Computed values

PBEsol gives MgTiIn2 [P4/mmm] an energy of formation of -0.17 eV/atom.
r2SCAN+rVV10 predicts that Au2InGa2 [P63/mmc] has an energy of formation of -0.25 eV/atom.
r2SCAN gives trigonal Er3CSe2 [P-3m1] an energy of formation of -1.62 eV/atom.
r2SCAN+U gives tetragonal ZnAg2O4 [I4_1/amd] an energy of formation of -0.52 eV/atom.
r2SCAN gives rhombohedral In2MgN2 [R-3m] an energy of formation of -0.35 eV/atom.
r2SCAN+rVV10 gives ZrTi2Bi [Cmcm] an energy of formation of -0.34 eV/atom.
r2SCAN+U gives triclinic Ca3MgFe2C6O18 [P-1] an energy of formation of -2.18 eV/atom.
r2SCAN gives orthorhombic SnZnSrSe4 [Ama2] an energy of formation of -1.10 eV/atom.
Experiment gives MoB2 (hexagonal, P6/mmm) a formation enthalpy of -96.3 kJ/mol (298 K). r2SCAN+rVV10 gives rhombohedral molybdenum diboride an energy of formation of -0.46 eV/atom.
r2SCAN predicts that KSr8 [I4/mmm] has an energy of formation of 0.04 eV/atom.
r2SCAN+rVV10 gives rhombohedral PbSbTe3 [R3m] an energy of formation of -0.18 eV/atom.
r2SCAN predicts that orthorhombic Y4Sb3Se [Cmmm] has an energy of formation of -1.57 eV/atom.
r2SCAN gives tetragonal In2Fe3Tm12 [I4/mmm] an energy of formation of -0.19 eV/atom.
r2SCAN predicts that tetragonal AgLaCa2F8 [I4/mmm] has an energy of formation of -3.79 eV/atom.
Experiment gives PdF2 (P42/mnm) a formation enthalpy of -495 kJ/mol (at 298 K, by solution calorimetry). HSE06 gives rutile PdF2 [P42/mnm] an energy of formation of -1.39 eV/atom.
r2SCAN+U gives monoclinic SnFeLaSrO6 [Pc] an energy of formation of -2.69 eV/atom.
r2SCAN+rVV10 gives tetragonal BiNaTe2 [I4_1/amd] an energy of formation of -0.59 eV/atom.
r2SCAN+rVV10 gives cubic Na3TeF [Pm-3m] an energy of formation of -1.87 eV/atom.
r2SCAN gives orthorhombic ZrGeSi [Cmcm] an energy of formation of -0.65 eV/atom.
PBE0 gives trigonal MoSc2O6 [P321] an energy of formation of -2.92 eV/atom.
r2SCAN gives cubic double perovskite TaCrSr2O6 an energy of formation of -3.16 eV/atom.
r2SCAN+rVV10 predicts that monoclinic MgAs2 [P2_1/c] has an energy of formation of -0.37 eV/atom.
r2SCAN predicts that cubic Al7Cu16Tm6 [Fm-3m] has an energy of formation of -0.42 eV/atom.
r2SCAN+rVV10 gives Tl5Nb2S4Br9 [Immm] an energy of formation of -0.98 eV/atom.